PBEsol gives orthorhombic BaTeSe (space group Fmmm, orthorhombic) (+1% (010) biaxial strain) an E(ε) − E(0) of 1.595 meV per atom and an average in-plane stress (tensile positive) of 0.886 GPa.
In experiments on unstrained Fe0.5Co0.5 (Pm-3m), the saturation moment per atom is 2.42 μB (magnetization). PBEsol predicts that trigonal FeCo (space group P-3m1, trigonal) (-0.5% (10-10) biaxial strain) (remark: doubtful) has a net spin moment of 0.00 μB/atom.
SCAN predicts that VW2Ge3Si3 (space group Cm) (-3% biaxial strain in the (001) plane) has a near-Fermi-level density of states (DOS, window half-width ≈ 0.2 eV) of 0.298 states/eV per atom.
PET-MAD-S 1.6 (machine-learned potential) predicts that cubic AlNiReLu (space group F-43m, cubic) (+2.4% (001) biaxial strain) has a volume of 16.0 Å^3/atom.
LDA predicts that tetragonal GeSb2Se4 (space group I-4m2, tetragonal) (pressurized to 1 GPa) has a computed band gap of 0.00 eV.
EAM (force field) predicts that rhombohedral Al5PtNi (space group R3m, rhombohedral) (remark: doubtful: it relaxed to a cell whose proportions differ from the given one's by over 8%; without LO-TO splitting) has an ω_max(Γ) of 298 cm^-1.
SCAN gives rhombohedral SnTiBiNaO6 (space group R3, rhombohedral) (uniaxial [11-20] strain of -3%, laterally clamped) a me* of 0.70 m₀.
LDA predicts that TaNbP2 (space group Imm2) (-0.5% biaxial strain in the (010) plane) (remark: without LO-TO splitting) has an ω_max(Γ) of 408 cm^-1.